At the HSE12 level, Ta in Fd-3m, cubic shows a calculated energy gap of 0.00 eV. Experiment gives Ta (Im-3m) a band gap of 0 eV (a metal, no gap).

At the DFT (PBEsol) level, Nb4Pt3Rh in Pmmm, orthorhombic (remark: without LO-TO splitting) shows a highest Γ-point phonon frequency of 251 cm⁻¹.

At the DFT-LDA level, Ti2NbCoSi4 in Pmmm, orthorhombic shows an electronic DOS in a window of about ±0.2 eV centered on the Fermi energy of 0.785 states/eV per atom.

According to r2SCAN meta-GGA, HfFe2Al in Fm-3m (-2% uniaxial strain along [110]) has a mean atomic volume of 13.3 Å3/atom.

According to HSE06 hybrid DFT, Pt2Si3 in P63/mmc, hexagonal (at 4 GPa) has an electronic DOS in a window of about ±0.2 eV centered on the Fermi energy of 0.201 states/eV per atom.

According to HSE06 hybrid DFT, Y5Rh2O12 in C2/m, monoclinic (at 8 GPa) has a net spin moment of 0.16 μ_B/atom.

According to r2SCAN meta-GGA, a freestanding sheet of SnSe (+3% biaxial strain in its plane) (remark: doubtful: it relaxed to a cell whose proportions differ from the given one's by over 8%; without LO-TO splitting) has a highest Γ-point phonon frequency of 211 cm⁻¹.

According to HSE06 hybrid DFT, Rb2SnClBr5 in I4mm, tetragonal has a calculated smallest valence-to-conduction band gap at the same k-point of 2.690 eV.

According to DFT (PBEsol), MgMnH6 in P312 (remark: not the ground state) has a ρ of 2.200 g cm⁻³, a mean nearest-neighbour distance of 1.672 Å, a cell parameter a of 4.228 Å, a lattice constant c of 4.158 Å and a mean H-site bond distance (CN = 2) of 1.810 Å.

According to HSE06 hybrid DFT, Pd5Au in C2/m has an electronic DOS in a window of about ±0.2 eV centered on the Fermi energy of 0.988 states/eV per atom.

According to r2SCAN meta-GGA, Pd6NiAu in P4/mmm (spins alternating (001) planes) has a calculated energy gap of 0.00 eV.

At the DFT (PBEsol) level, A15 V3Au in Pm-3n (+0.5% uniaxial strain along [001]) shows an electronic DOS in a window of about ±0.2 eV centered on the Fermi energy of 1.763 states/eV per atom, a strain energy E_s of 0.299 meV/atom and a stress along the uniaxial loading direction (positive for tension) of 1.509 GPa.

At the HSE06 hybrid DFT level, Rb3K3Cd6AsP5 in P31m, trigonal shows a cell parameter a of 7.684 Å, a lattice constant c of 10.45 Å, a ρ of 3.971 g cm⁻³ and a mean nearest-neighbour distance of 2.912 Å.

At the DFT (PBEsol) level, Ba4MnCuSi6 in Fmm2, orthorhombic (remark: not the ground state) shows a cell parameter a of 8.330 Å, a lattice constant b of 9.849 Å, a lattice constant c of 14.44 Å, a ρ of 4.688 g cm⁻³ and a mean nearest-neighbour distance of 2.734 Å.

According to MACE-MPA-0 (machine-learned potential), Nb4TiC3 in P63/mmc, hexagonal has a frequency of the lowest Γ-point optical mode (negative values denote imaginary frequencies) of 30.15 cm⁻¹.

At the AM05 level, Mn2AlGaGe2 in Imma, orthorhombic (no spin) shows an electronic DOS in a window of about ±0.4 eV centered on the Fermi energy of 1.002 states/eV per atom.